DFT results

When C incorporated on the N sublattice (C_{N}) (next to 3 In, 1 Sc and 2 Y) in monoclinic YScInN₃ (P2/m) (substitution level 1/12) is calculated with HSE06 hybrid DFT, the calculated largest spacing between adjacent energy levels near the Fermi level is 1.654 eV and the calculated occupied-unoccupied gap is 0.000 eV.

We ran HSE12s on Ag incorporated on the Pd sublattice (Ag_{Pd}) in orthorhombic BaPdCl₄ (Pbcn) (substitution level 1/4) and found that its calculated largest spacing between adjacent energy levels near the Fermi level is 2.135 eV, its calculated occupied-unoccupied gap is 1.878 eV, its net spin magnetization integrated over the cell is 1 μ_B and its largest local magnetic moment (spin contribution) is 0.421 μ_B.

We ran TM on rhombohedral GaS (R-3m) and found that its calculated largest spacing between adjacent energy levels near the Fermi level is 1.688 eV and its calculated occupied-unoccupied gap is 1.688 eV. Experiment gives GaS (3-layer polytype, R-3m) a band gap of 2.55 eV (film, room-temperature photoluminescence).

We ran HSE06 hybrid DFT on a neutral Cd-on-Mg antisite (Cd_{Mg}) in monoclinic MgCd₂ZnO₄ (P2/m) (supercell size: 32 atoms) and found that its calculated largest spacing between adjacent energy levels near the Fermi level is 1.847 eV and its calculated occupied-unoccupied gap is 1.847 eV.

When Si incorporated on the O sublattice (Si_{O}) (site 1 of 5) in triclinic CaGe₂O₅ (P-1) (substitution level 1/20) is calculated with HSE06 hybrid DFT, the calculated largest spacing between adjacent energy levels near the Fermi level is 2.575 eV and the calculated occupied-unoccupied gap is 2.575 eV.

We ran rVV10 on rhombohedral PtPbBi₆I₁₂ (R-3) and found that its calculated largest spacing between adjacent energy levels near the Fermi level is 0.999 eV and its calculated occupied-unoccupied gap is 0.999 eV.

When As incorporated on the O sublattice (As_{O}) (next to 2 Nb) in R-Nb₂O₅ (substitution level 1/30) is calculated with TASK, the calculated largest spacing between adjacent energy levels near the Fermi level is 1.411 eV and the calculated occupied-unoccupied gap is 0.000 eV. As measured, undoped Nb2O5 (phase not stated) has a band gap of 3.4 eV (approximate).

When a neutral missing S atom (v_{S}) (site 5 of 6) in rhombohedral Cd₅Zn₃S₆Te₂ (R3m) (supercell size: 48 atoms) is calculated with HSE06 hybrid DFT, the calculated largest spacing between adjacent energy levels near the Fermi level is 0.349 eV, the calculated occupied-unoccupied gap is 0.349 eV, the net spin magnetization integrated over the cell is 0.004 μ_B and the largest local magnetic moment (spin contribution) is 0.000 μ_B.

We ran HSE06 hybrid DFT on a neutral missing O atom (v_{O}) (site 6 of 6) in monoclinic Ca₄SmB₃O₁₀ (Cm) (supercell size: 36 atoms) (remark: doubtful) and found that its calculated largest spacing between adjacent energy levels near the Fermi level is 2.763 eV.

We ran HSE06 hybrid DFT on a neutral As-on-Ga antisite (As_{Ga}) (site 4 of 6) in triclinic In₂Ga₆P₃As₅ (P1) (supercell size: 32 atoms) and found that its calculated largest spacing between adjacent energy levels near the Fermi level is 0.314 eV and its calculated occupied-unoccupied gap is 0.314 eV.

We ran HSE06 hybrid DFT on trigonal InAlAsSb (P3m1) and found that its calculated largest spacing between adjacent energy levels near the Fermi level is 0.616 eV and its calculated occupied-unoccupied gap is 0.616 eV.

We ran HSE06 hybrid DFT on a nanosheet of PdSeO₃ (remark: doubtful: it relaxed to a cell whose proportions differ from the given one's by over 8%) and found that its calculated largest spacing between adjacent energy levels near the Fermi level is 2.723 eV and its calculated occupied-unoccupied gap is 2.723 eV.

We ran DD-r2SCANH on Bi incorporated on the Si sublattice (Bi_{Si}) in tetragonal CaSiN₂ (I-42d) (substitution level 1/16) (remark: doubtful) and found that its calculated largest spacing between adjacent energy levels near the Fermi level is 2.029 eV. In the lab, undoped CaSiN2 (orthorhombic, Pbca) shows an optical gap of 4.16 eV (approximate value, diffuse reflection spectrum).

When a neutral missing Zr atom (v_{Zr}) (site 3 of 3) in triclinic HfZr₃S₄Se₄ (P1) (supercell size: 24 atoms) is calculated with r2SCAN+D3(BJ), the calculated largest spacing between adjacent energy levels near the Fermi level is 1.003 eV and the calculated occupied-unoccupied gap is 1.003 eV.

We ran HSE06 hybrid DFT on tetragonal MgZnSe₂ (I-42d) and found that its calculated largest spacing between adjacent energy levels near the Fermi level is 3.029 eV and its calculated occupied-unoccupied gap is 3.029 eV.

When Sb incorporated on the Zn sublattice (Sb_{Zn}) (4-fold site) in orthorhombic Zn₃Ga₂Si₃N₈ (Cmm2) (substitution level 1/6) is calculated with B3PW91 (remark: doubtful: the moment doesn't fit the electron count, so bands are partly filled on this k-mesh), the calculated largest spacing between adjacent energy levels near the Fermi level is 0.284 eV, the calculated occupied-unoccupied gap is 0.000 eV, the net spin magnetization integrated over the cell is 0.500 μ_B and the largest local magnetic moment (spin contribution) is 0.226 μ_B.

We ran HSE06 hybrid DFT on monoclinic Ca₂LaRuO₆ (Pc) (remark: not the ground state) and found that its calculated largest spacing between adjacent energy levels near the Fermi level is 2.422 eV, its calculated occupied-unoccupied gap is 2.422 eV and its largest local magnetic moment (spin contribution) is 1.883 μ_B.

When the neutral F interstitial (Fᵢ) in orthorhombic K₃Ta₂NbO₉ (Cmmm) (supercell size: 30 atoms) is calculated with DD-RSH-CAM, the calculated largest spacing between adjacent energy levels near the Fermi level is 4.330 eV, the calculated occupied-unoccupied gap is 4.330 eV, the net spin magnetization integrated over the cell is 1 μ_B and the largest local magnetic moment (spin contribution) is 0.798 μ_B.

We ran r2SCAN+D3(BJ) on monoclinic Cd₅ZnSeTe₅ (Cm) and found that its calculated largest spacing between adjacent energy levels near the Fermi level is 0.939 eV and its calculated occupied-unoccupied gap is 0.939 eV.

When O incorporated on the N sublattice (O_{N}) (site 3 of 6) in monoclinic ScAl₂B₃N₆ (Cm) (5.56% O substitution) is calculated with DD-RSH-CAM (remark: doubtful), the calculated largest spacing between adjacent energy levels near the Fermi level is 2.070 eV.

We ran TASK on stannite-type Cu₂ZnSnS₄ and found that its calculated largest spacing between adjacent energy levels near the Fermi level is 0.817 eV and its calculated occupied-unoccupied gap is 0.817 eV.

We ran DD-r2SCANH on Ir substituting for Bi in Bi2Si3O9 (P63/m) (1 in 4) and found that its calculated largest spacing between adjacent energy levels near the Fermi level is 5.005 eV and its calculated occupied-unoccupied gap is 5.005 eV.

We ran HSE06 hybrid DFT on Zn incorporated on the Al sublattice (Zn_{Al}) (site 3 of 3) in rhombohedral Ga₄Al₃P₄As₃ (R3m) (substitution level 1/9) and found that its calculated largest spacing between adjacent energy levels near the Fermi level is 1.676 eV and its calculated occupied-unoccupied gap is 0.000 eV.

When Rb incorporated on the Ba sublattice (Rb_{Ba}) (11-fold site) in monoclinic Ba₂SiSe₄ (P2₁/m) (12.5% Rb substitution) is calculated with vdW-DF2, the calculated largest spacing between adjacent energy levels near the Fermi level is 1.977 eV and the calculated occupied-unoccupied gap is 0.000 eV.